DFT results

Compound  Symmetry  experiment  Functional  Remark  Theoretical band gap [eV]
HfKO4Rb  No. 15  -  DFT (r2SCAN)  -  3.8
O13Sr5V3  No. 176  -  r²SCAN+U  -  1.9
B2CS  No. 26  -  hybrid DFT (HSE06)  -  1.8
ClKMn15S15  No. 8  -  hybrid DFT (HSE06)  -  3.6
CdNa2Te2  No. 72  -  G0W0 with spin-orbit coupling  -  2.6
Li3MgScZrN4  Cm  -  hybrid DFT (HSE06)  -  2.8
La2O6ScY  No. 14  -  hybrid DFT (HSE06)  -  5.8
Cd2Al2O5  Cc  -  an optimally tuned hybrid with spin-orbit coupling  -  3.7
Ag2Cu2TeO6  C2/m  -  hybrid DFT (HSE06)  -  2.3
Mg27Te16Se7S4  R3m  -  r²SCAN+rVV10  -  2.7
S2TlV15  No. 139  -  DFT (r2SCAN)  -  0.0
ClGeH2Si4  No. 12  -  hybrid DFT (HSE06)  -  1.9
In10Rb4Sc19  No. 164  -  r²SCAN+rVV10  -  0.0
CaLa4O13Si3  No. 147  -  r²SCAN+rVV10  -  5.2
H2O2Zn2  No. 31  -  an optimally tuned hybrid with spin-orbit coupling  -  5.3
InAl7Sb8  C2  -  HSE06 with spin-orbit coupling  -  1.5
NbO10ScTi2Zn2  No. 57  -  hybrid DFT (HSE06)  -  4.2
HfSn8Y3  No. 2  -  DFT (r2SCAN)  -  0.0
Ag2Cd8LaTl  No. 166  -  DFT (r2SCAN)  -  0.0
N6O3Zr8  No. 166  -  DFT (r2SCAN)  -  0.0
Mg21O26Ti6  No. 225  -  hybrid DFT (HSE06)  -  1.3
CsNbO6Te  No. 149  -  hybrid DFT (HSE06)  -  3.6
CuZnGaSi3S3  C2/m  -  hybrid DFT (HSE06)  -  0.5
Au7LuO14Sc6  No. 176  -  hybrid DFT (HSE06)  -  3.1
UW7Sb16O48  P1  -  r²SCANh  -  2.4
Ba10O41Tb20  No. 6  -  hybrid DFT (HSE06)  4f levels left out  4.6
KS9  No. 5  -  DFT (PBEsol)  -  1.6
MgPtGe  P-62m  -  DFT (r2SCAN)  -  0.0
vacancy-ordered double perovskite rubidium hexaiodoplatinate  -  optical gap 1.33 eV (powder)  hybrid DFT (HSE06)  -  1.0
CuLaMgS3  No. 63  -  DD-r²SCANH with spin-orbit coupling  -  2.2
Mg6MoO78Te35  No. 1  -  hybrid DFT (HSE06)  -  2.4
In7HfGe7BO28  P1  -  hybrid DFT (HSE06)  -  3.5